cubic AlBaLaO6Ti (F-43m, No. 216) by SCAN => volume per atom 11.8 Å³/atom
ZB InP, +0.5% biaxial strain parallel to (001) by GFN1-xTB (tight binding) => volume per atom 26.8 Å³/atom [expt.: unstrained InP (F-43m): volume 25.03 Å³/atom (diffraction)]